Within MACE-MPA-0 (machine-learned potential), thallium osmium bromide (Tl2OsBr6) in Fm-3m (remark: without LO-TO splitting) is found to have a highest phonon wavenumber at q = 0 (without LO–TO splitting) of 205 cm-1.
Within MACE-MPA-0 (machine-learned potential), barium titanium tantalum oxide (Ba2TiTaO6) in P4/mmm (under biaxial strain of +0.5% in the (001) plane) is found to have a mean atomic volume of 13.9 A^3/atom.
Within PET-OMAD-S (machine-learned potential), W2GeSi3 in Cmmm (at 2.5 GPa) is found to have a mean atomic volume of 13.6 A^3/atom.
Mg3 S3 Se1 Zn1 in Pmm2 (under biaxial strain of -3% in the (001) plane) was studied in WC (remark: doubtful), where its harmonic average of the effective mass of holes over crystal directions equals 0.798 m₀.
Within MACE-MPA-0 (machine-learned potential), Cd2BiNTe6 in P31m is found to have a wavenumber of the lowest-lying optical phonon at the Brillouin zone centre (negative if imaginary) of 10.30 cm-1.
Within PBE+D3(BJ), bismuth niobium bromide (BiNbBr8) in C2/m (ε_biax = +1.5% in the (001) plane, all other strains zero) is found to have a ΔE vs. the undeformed cell of 1.337 meV/atom and a ⟨σ_∥⟩ (tension positive) of 0.501 GPa.
A sheet of BiTeCl was studied in SCAN (remark: doubtful), where its ionization potential (IP) equals 6.08 eV.
Within DFT-PBE, indium gallium arsenide (In2GaAs3) in Cc ([001], [010] shear strain component = +4.5%) is found to have an average nearest-neighbor distance of 2.554 Å, a shortest Ga–neighbor distance in the first coordination shell of 2.489 Å and a first-shell Ga bond distance (max.) of 2.537 Å.
Zn6S2Se3Te in P3m1 (+1.5% shear strain between [0001] and [1-100]) was studied in PBE+D3(BJ)+U, where its harmonic average of the effective mass of holes over crystal directions equals 0.320 m₀.
chromium niobium nitride (CrNbN2) in Fd-3m was studied in PET-OMat-S (machine-learned potential), where its heat of formation equals -0.69 eV atom⁻¹.
copper nickel gallium fluoride (CuNiGaF6) in P321 was studied in PBE+U, where its largest atomic spin magnetic moment equals 1.830 μ_B.
Sc2InGaO6 in P-6m2 was studied in DFT-PBE, where its harmonic average of the effective mass of holes over crystal directions equals 1.277 m₀.
ScInO3 in Pm-3m was studied in revPBE, where its DOS near E_F (about ±0.2 eV) equals 0.537 states/eV per atom, its arithmetic mean of the Voigt and Reuss shear moduli equals 40.91 GPa, its Hill Young's modulus E_H equals 110.0 GPa, its stiffness matrix element C11 equals 220.1 GPa, its stiffness matrix element C12 equals 67.57 GPa and its stiffness matrix element C44 equals 26.24 GPa.
Within DFT-r2SCAN, NaCl-type ZnSe is found to have a mean atomic volume of 18.8 A^3/atom. As measured, ZnSe (F-43m) has a volume of 22.55 Å³/atom (diffraction).
Cl3 I3 La2 in Amm2 (uniaxial [100] strain of +1.5%) was studied in MACE-MPA-0+D3(BJ) (machine-learned potential), where its ΔE vs. the undeformed cell equals 0.954 meV/atom and its uniaxial stress (tension positive) equals 0.609 GPa.
Within r²SCAN+D3(BJ), strontium lead hydride (SrPbH4) in P4/nmm is found to have a mean atomic volume of 14.6 A^3/atom.
cubic LaAlO3 was studied in DFT-PBEsol, where its lattice constant a equals 3.771 Å, its calculated density equals 6.622 g/cc, its average nearest-neighbor distance equals 2.042 Å, its shortest La–neighbor distance in the first coordination shell equals 2.667 Å and its first-shell La bond distance (max.) equals 2.667 Å. In experiments on it, a = 3.79 Å (perovskite, cubic perovskite cell). In experiments on LaAlO3 (pseudocubic perovskite, R-3c), the density is 6.51 g/cm³ (single crystal, 298 K).
Within DFT-r2SCAN, karrooite (MgTi2O5) (ε_biax = +2% in the (100) plane, all other strains zero) (remark: doubtful) is found to have an average electron effective mass of 2.02 m₀.
Within DFT-PBEsol, Co3Cu4Ga in P3m1 is found to have a calculated density of 9.087 g/cc, an average nearest-neighbor distance of 2.482 Å, a lattice constant a of 2.530 Å, a lattice parameter c of 16.50 Å and a mean distance d_avg of the 12 nearest atoms from the Ga site of 2.576 Å.
Within SevenNet-l3i5 (machine-learned potential), KLiTaNbO6 in R3 (remark: without LO-TO splitting) is found to have a highest phonon wavenumber at q = 0 (without LO–TO splitting) of 901 cm-1.
Within DFT-PBEsol, scandium yttrium indium oxide (Sc2Y3In3O12) in R3 is found to have a heat of formation of -2.89 eV atom⁻¹.
LaLuAl2O6 in R32 was studied in SevenNet-l3i5+D3(BJ) (machine-learned potential), where its mean atomic volume equals 10.4 A^3/atom.
Sn in Pm-3m was studied in optB88-vdW, where its arithmetic mean of the Voigt and Reuss shear moduli equals 12.83 GPa, its Hill Young's modulus E_H equals 34.62 GPa, its stiffness matrix element C11 equals 93.13 GPa, its stiffness matrix element C12 equals 10.85 GPa, its stiffness matrix element C44 equals 4.26 GPa and its Poisson's ratio ν_H in the Hill approximation equals 0.349. In the lab, Sn (I41/amd) shows a shear modulus of 19 GPa (single crystal), a Young's modulus of 44.3 GPa (tensile) and a Poisson's ratio of 0.36.
SiGe3N4O2 in P1 (+0.8% uniaxial strain along [010]) was studied in PBE+D3(BJ), where its average electron effective mass equals 0.38 m₀.
Ga1 In6 Se1 Te6 in R3m was studied in PET-MAD-S 1.6 (machine-learned potential), where its bulk elastic modulus equals 38 GPa.
titanium chromium nitride (Ti2CrN3) in C2/m was studied in DFT-r2SCAN (remark: doubtful: it includes the strain energy of another functional's geometry), where its heat of formation equals -1.52 eV atom⁻¹.
Within DFT-PBEsol, C1 N2 V6 in P312 (in the unit cell of Ta6CN2) is found to have a DOS near E_F (about ±0.2 eV) of 0.767 states/eV per atom.
Cd4 Hg4 Se1 Te7 in P3m1 (ε_biax = +2.4% in the (10-10) plane, all other strains zero) was studied in DFT-PBEsol, where its average nearest-neighbor distance equals 2.805 Å, its shortest Se–neighbor distance in the first coordination shell equals 2.709 Å and its first-shell Se bond distance (max.) equals 2.744 Å.
ZrW2Mo in P2/m (+3% shear strain between [001] and [010]) was studied in DFT (LDA), where its DOS near E_F (about ±0.2 eV) equals 0.777 states/eV per atom and its average Fermi velocity equals 5.005 10⁵ m/s.
VO2(B) in C2/m ([010], [100] shear strain component = +6.75%) was studied in DFT-PBE, where its magnetic moment equals 0.33 Bohr magnetons per atom.
Cd2 Mg2 S3 Te1 in P3m1 was studied in DFT-PBEsol, where its mean atomic volume equals 25.7 A^3/atom.
bismuth indium oxide (BiIn3O6) in R3 was studied in DFT (LDA), where its bulk elastic modulus equals 153 GPa.